Simulation summary

[DFT-LDA] InScN2 (space group P3m1, no. 156), at 9 GPa: volume = 13.0 Å^3/atom
[MACE-MPA-0+D3(BJ) (machine-learned potential)] K2LaAlTe4 (space group C2/m, no. 12): VRH shear modulus G = 16.64 GPa, Hill-averaged Young's modulus = 42.28 GPa, VRH Poisson's ratio = 0.270, speed of sound (longitudinal, polycrystalline) = 3.360 km s⁻¹, polycrystalline transverse sound velocity = 1.885 km s⁻¹, elastic-constant Debye temperature TD = 193.9 K
[r2SCAN meta-GGA] Hf2SnO6 (space group Immm, no. 71): formation energy from the elements = -3.09 eV atom⁻¹
[GGA-PBEsol] HfVO4 (space group P21/c, no. 14): maximum site-projected spin moment = 0.987 μB
[GGA-PBE] Ti3S2 (space group R32, no. 155) (remark: doubtful): average DOS within approximately ±0.2 eV of the Fermi level = 0.562 states/eV per atom
[r2SCAN meta-GGA] PdTe2 (space group Pa-3): volume = 24.7 Å^3/atom [experiment: PdTe2 (P-3m1): volume = 23.90 Å³/atom (113 K, diffraction)]
[PET-OMat-S (machine-learned potential)] InGaO2, two-dimensional crystal: average two-dimensional elastic modulus E2D = 86.23 N/m
[LAK] BiScO3 (space group P4mm, no. 99) (remark: doubtful: it includes the strain energy of another functional's geometry): formation energy from the elements = -2.51 eV atom⁻¹
[GGA-PBE] TiSe2, two-dimensional crystal, +1% biaxial strain in its plane: mean distance to the closest neighbouring atom = 2.572 Å, vertical height h between the lowest and highest atoms = 3.073 Å, d_min(Ti–first shell) = 2.572 Å, longest Ti–X distance (X = first-shell neighbor) = 2.572 Å
[HSE03] BaSrTi2O6 (space group Pm): computed VBM–CBM gap = 3.36 eV [experiment: Ba0.5Sr0.5TiO3 (alloy, Pm-3m): optical gap = 3.2 eV (film, spin-coated at 8000 rpm on Si, annealed at 850 C, Tauc plot from reflectance)]
[PET-OMat-S (machine-learned potential)] Fe3Ge (space group Pm-3m), -1.5% uniaxial strain along [110]: volume = 11.9 Å^3/atom [experiment: unstrained Fe3Ge (P63/mmc): volume = 12.21 Å³/atom (diffraction)]
[GGA-PBE] AlSb (remark: doubtful): relative permittivity εr (electronic contribution, averaged over directions) = 12.08, isotropically averaged refractive index n(λ → ∞) = 3.476 [experiment: electronic permittivity = 10.24 (zincblende, from refractive index), refractive index = 3.18]
[GFN1-xTB (tight binding)] 2H-WSe2 (space group P63/mmc), +0.5% biaxial strain in the (0001) plane: volume = 19.0 Å^3/atom [experiment: unstrained WSe2 (P63/mmc): volume = 20.26 Å³/atom (diffraction)]
[Tersoff (force field)] Ge4Si (space group Imma, no. 74), +3% biaxial strain in the (001) plane: strain energy per atom = 17.96 meV atom⁻¹, half-trace of the in-plane stress tensor (compression negative) = 4.174 GPa
[GGA-PBEsol] rocksalt ScN (space group Fm-3m, no. 225): D_calc = 4.378 g/cm3, mean distance to the closest neighbouring atom = 2.236 Å, a-axis length = 4.473 Å, mean bond length between the Sc site and its 6 nearest neighbours = 2.236 Å [experiment: density = 4.34 g/cm³ (NaCl type, 298 K), a = 4.509 Å (diffraction)]
[PET-MAD-S 1.6 (machine-learned potential)] Sc4N3F3 (space group C2, no. 5), -2% uniaxial strain along [100]: volume = 12.8 Å^3/atom
[r2SCAN+D3(BJ)] MgZnCl4 (space group P-4m2, no. 115), +2% uniaxial strain along [110], other dimensions held: strain energy per atom = 0.646 meV atom⁻¹, stress along the uniaxial loading direction (positive for tension) = 0.696 GPa
[SevenNet-l3i5 (machine-learned potential)] Ti4TaGa4Al (space group C2/m, no. 12): VRH shear modulus G = 30.19 GPa, Hill-averaged Young's modulus = 83.38 GPa, VRH Poisson's ratio = 0.381, speed of sound (longitudinal, polycrystalline) = 4.720 km s⁻¹, polycrystalline transverse sound velocity = 2.070 km s⁻¹, elastic-constant Debye temperature TD = 276.2 K
[GGA-PBEsol] NiSn2Sb2 (space group P-3m1, no. 164), at 2 GPa: average DOS within approximately ±0.2 eV of the Fermi level = 0.616 states/eV per atom
[CHGNet 0.3.0 (machine-learned potential)] t-Te (remark: doubtful: it relaxed to a cell whose proportions differ from the given one's by over 8%): lowest optical-branch frequency at the BZ center (negative for an imaginary mode) = 19.30 1/cm
[GW (G0W0 from PBE)] Tl4SnS4 (space group P-43m, no. 215): computed VBM–CBM gap = 1.56 eV [experiment: Tl4SnS4 (monoclinic): band gap = 2.0 eV]
[MACE-MPA-0 (machine-learned potential)] MnNiSe2 (space group R-3m, no. 166): compression modulus = 82 GPa
[GGA-PBE] Nb2V2AlB3 (space group P63/mmc, no. 194): maximum site-projected spin moment = 0.000 μB
[HSE06 hybrid DFT] K2PtH6 (space group Fm-3m, no. 225): computed VBM–CBM gap = 5.05 eV